Compound & Symmetry & System & measured & Method & Remark & IP [eV] \\
\hline
ScGe2SbSe5 & P3m1 & sheet, 1 layer & - & LDA & doubtful & 5.17 \\
GaSe & C2/m & two-dimensional crystal, 1 ML & GaSe (P-6m2): ionisation energy 5.4 eV (ultraviolet photoemission in ultrahigh vacuum) & LDA & - & 5.49 \\
zinc-blende AlAs & - & (110) facet, 6.1-Å-thick slab & AlAs (F-43m): ionisation energy 6 eV & PW91 & - & 5.40 \\
AgNO$_2$ & Imm2 & two-dimensional crystal, 1 ML & - & HSE06@PBE & - & 7.29 \\
GePtS2Se2 & P2/m & sheet, 2 layers & - & r²SCAN+rVV10 & - & 6.00 \\
ferroelectric LiTaO$_3$ & R3c & (11-20) facet, 7.7-Å-thick slab & - & PBEsol & - & 7.04 \\
Cu$_2$WS$_2$Se$_2$ & P2 & two-dimensional crystal, 1 ML & - & LDA & - & 5.63 \\
ordered GeS$_{0.5}$Se$_{0.5}$ & Cm & (010) facet, 3.8-Å-thick slab & GeS0.5Se0.5 (alloy, Pnma): ionisation energy 5.6 eV (XPS) & LDA & - & 5.31 \\
W$_3$S$_5$Te & - & two-dimensional crystal & - & PBE & doubtful & 4.94 \\
orthorhombic SrHfO$_3$ & Pnma & (100) facet, 11.6-Å-thick slab & - & r2SCAN & - & 6.05 \\
Ga$_2$AlAs$_2$Sb & Cm & (010) facet, 4.2-Å-thick slab & - & PBE & - & 5.20 \\
Si-I & - & (001) facet, 17.8 Å slab, dangling bonds saturated with H & - & optB88-vdW & - & 5.07 \\